Computed values

At the optB88-vdW level, Hf substituting for Bi in tetradymite-type Bi2Te2Se in R-3m (1 in 14) (remark: doubtful: it includes the strain energy of another functional's geometry) shows a ΔE_sub of -1.77 eV. At the HSE06 level, Y3GeTe2 in Immm, no. 71 shows a calculated E_g of 0.00 eV. According to PBEsol, Ba5SrTa2N6 in Amm2, no. 38 has a hole effective mass (harmonic mean over directions) of 1.227 m_0. At the r²SCAN level, a neutral Au vacancy (site 4 of 7) in Pt2Au13 in P-1 (30-atom cell) shows a mean outward relaxation of the nearest neighbours around the defect of -0.056 angstrom and a largest displacement of a host atom of 0.129 angstrom. According to r²SCAN+SOC, the (0 0 1) surface plane of ZrS2 (zirconium disulphide) in Fd-3m, no. 227 (thickness t = 12.9 Å) has a valence band maximum below the vacuum level of 6.09 eV. In experiments on ZrS2 (P-3m1), the ionisation energy is 6.9 eV (single crystal, (001) face, photoemission threshold). According to HSE06, Fe substituting for Mg in MgAl2O4 in Cmcm (1 in 6) has a calculated gap between the highest occupied and lowest unoccupied levels of 3.942 eV, a total spin moment m_s of the cell of 4 μB and a maximum site-projected spin moment of 3.670 μB. At the r²SCAN level, the (100) surface of Cd5S2Se3 in I-4m2 (8.5 Å film) shows a surface energy σ of 0.39 J/m². According to PBEsol, the LaPdGaAl2 (0 1 0) surface in Imm2, no. 44 (thickness t = 8.7 Å) has a vacuum work function of 3.99 eV. At the BEEF-vdW level, the (100) surface of Fe2Pd3Ni in C2/m (3.9 Å film) shows a vacuum work function of 4.48 eV. At the HSE06 level, S-site Sb in rock-salt lead monosulfide (x_Sb = 12.5%) shows a calculated gap between the highest occupied and lowest unoccupied levels of 0.000 eV. According to r²SCAN, neutral O in an interstitial position in Ag3GaBi3S8 in R-3m, no. 166 (supercell of 30 atoms) has a largest displacement of a host atom of 0.551 angstrom. According to r²SCAN, Co2GaSn3 in Fmm2, no. 42 (remark: doubtful: the cell and its end members may not have kept one structure) has a CoSn2–CoGa2 mixing energy (I4/mcm endmembers as reference) of 54.72 meV per atom. According to LDA, Y2Ir3Rh in R-3m has a DOS near E_F (about ±0.4 eV) of 0.748 states/eV per atom. At the r²SCAN level, CdHg2Se3 in Cc, no. 9 shows a unit cell dimension a of 7.552 angstrom, a unit cell dimension b of 13.08 angstrom, a cell length c of 7.558 angstrom and an interaxial angle β in the conventional cell of 109.5 deg. At the PBEsol level, the In2ZrCl6 (0 0 1) surface in C2/m, no. 12 (thickness t = 5.7 Å) shows a surface energy σ of 0.02 J/m². At the r²SCAN level, a (110) film of SrCaSn (about 11 Å thick, with Pb for the outermost Ca) shows a conduction band minimum below the vacuum level of 3.56 eV.